Simulation summary

Compound & Space group & System & Functional & Remark & Average volume per atom [Å3/atom] & measured \\
\hline
fluorite-type BaF$_2$ & - & - & r²SCAN+rVV10 & - & 19.9 & volume 19.86 Å³/atom (diffraction) \\
CsCl-type CsBr & - & - & r²SCAN+D3(BJ) & - & 39.4 & - \\
TaSi$_2$C$_3$ & P3m1 & -1.5% uniaxial strain parallel to [0001] & DFT (PBEsol) & - & 11.5 & - \\
BaSrTi$_2$O$_6$ & I4mm & under biaxial strain of -1.2% in the (001) plane & MACE-MPA-0 (machine-learned potential) & - & 12.8 & - \\
Nb$_2$S$_2$SeTe & P3m1 & P3m1-ordered, unlike-pair fraction 8% & PBE+D3(BJ) & - & 20.7 & - \\
In$_6$Se$_7$ & P2$_1$/m & - & DFT (r2SCAN) & - & 26.4 & In6Se7 (P21): volume 25.55 Å³/atom (diffraction) \\
CSi$_6$ & R3m & - & CHGNet 0.3.0 (machine-learned potential) & doubtful: it relaxed to a cell whose proportions differ from the given one's by over 8% & 16.2 & - \\
CoNiSi$_4$ & R$\bar{3}$m & under biaxial strain of +1% in the (0001) plane & DFT (r2SCAN) & - & 12.8 & - \\
ScGa2AlN4 & P-42m & - & DFT (r2SCAN) & - & 11.9 & - \\
rock-salt InN & Fm$\bar{3}$m & - & DFT (LDA) & - & 12.2 & InN (P63mc): volume 15.39 Å³/atom (diffraction) \\
In5Ga3Se8 & C2 & - & DFT (PBEsol) & - & 25.4 & - \\
Al2TaNbO8 & C222 & at 3 GPa & DFT (PBE) & - & 11.5 & - \\
Ba$_3$ZrHf$_2$O$_9$ & Cmmm & - & vdW-DF-cx & - & 14.6 & - \\
Al$_2$InGa$_3$N$_3$As$_3$ & P31m & - & DFT (PBEsol) & - & 16.9 & - \\
ordered Hf$_{0.25}$Zr$_{0.75}$O$_2$ & Pmm2 & - & MACE-MPA-0 (machine-learned potential) & - & 11.7 & - \\
WMo2ReS8 & P3m1 & +1% biaxial strain in the (0001) plane & PBE+D3(BJ) & - & 17.4 & - \\